With vdW-DF3-opt2, we obtain for dolomite CaMg(CO3)2 (space group R-3) an effective isotropic shear modulus μ of 46.9 GPa, an orientation-averaged Young's modulus of 121 GPa, a polycrystalline Poisson's ratio ν of 0.291, an elastic stiffness c11 of 207 GPa, an elastic stiffness c12 of 70.1 GPa and an elastic stiffness c13 of 61.1 GPa. Experiment gives it a shear modulus of 45.7 GPa (dolomite, 298 K, Voigt-Reuss-Hill average), a Young's modulus of 116.6 GPa (dolomite), a Poisson's ratio of 0.3 (dolomite), a C11 of 205 GPa (ultrasonic), a C12 of 69 GPa (Brillouin scattering) and a C13 of 57.4 GPa (dolomite).
Calculations on Li2BeF4 (space group R-3) with PET-OMat (a learned potential that was trained on PBE), at its own relaxed structure and not DFT's yield a formation enthalpy of -3.12 eV per atom. In experiments on it, the formation enthalpy is -2273.6 kJ/mol (phenacite type, 298.15 K, derived from calorimetric enthalpies of mixing).
Calculations on δ-AuSn with vdW-DF-cx yield a volume of 22.8 Å³/atom. Measurements on AuSn (P63/mmc) find a volume of 22.35 Å³/atom (diffraction).
Calculations on Na2SrGeS4 (space group R3c) with revTPSS yield a cell parameter a of 23.728 Å and a c-axis lattice parameter of 6.961 Å. In experiments on Na2SrGeS4 (R3c), a = 23.543, c = 6.946 Å (296 K, diffraction).
Calculations on 3R-zirconium dichloride (space group R3m, no. 160) with BEEF-vdW, with its ensemble's spread yield a formation enthalpy of -1.76 eV per atom. Experiment gives ZrCl2 (phase not stated) a formation enthalpy of -502 kJ/mol (298.15 K).
Calculations on CsInTe2 (space group C2/c, no. 15) with HSEsol yield a formation enthalpy of -0.87 eV per atom.
Calculations on C15b ZrNi5 with BLYP yield a cell parameter a of 6.803 Å. As measured, it has a = 6.71 Å (powder X-ray diffraction).
Calculations on tantalum nickel sulfide (space group Cmcm, no. 63) (based on the r²SCAN-rVV10 crystal structure) with PBEsol-1/2 yield a computed direct band gap of 0.51 eV. Experimentally, it has a band gap of 0.27 eV (orthorhombic layered Cmcm, single crystal, infrared spectroscopy).
With PBE+U, we obtain for perovskite potassium nickel trifluoride (space group Pm-3m, no. 221) a volume of 13.8 Å³/atom.
Calculations on strontium indate (space group Pnma, no. 62) with HSE06 yield a cell parameter a of 9.844 Å. In experiments on SrIn2O4 (Pnma), a = 9.809, b = 3.265, c = 11.449 Å (diffraction, on the paper's own axes).
With RPBE, we obtain for monoclinic potassium hexafluoroyttrate (remark: without LO-TO splitting) an ω_max(Γ) of 425 cm^-1.
Calculations on chernovite-(Y) (yttrium arsenate) (single point on the r2SCAN geometry) with r2SCANh yield a computed direct band gap of 5.83 eV.
Calculations on A15 trichromium silicide with MACE-MPA-0 (a learned potential that was trained on PBE), at its own relaxed structure and not DFT's yield a formation enthalpy of -0.33 eV per atom. Measurements on it find a formation enthalpy of -141.5 kJ/mol (298 K).
Calculations on SrAuSi3 (space group I4mm, no. 107) with vdW-DF3-opt2 yield a volume of 19.4 Å³/atom.
With optB86b-vdW, we obtain for Na2ZnSn2S6 (space group Fdd2, no. 43) a volume of 25.3 Å³/atom. When it is measured, the volume is 25.28 Å³/atom (293 K, diffraction).
Calculations on EuAuSb (space group P63/mmc) with PBE+D3 yield a formation enthalpy of -0.88 eV per atom.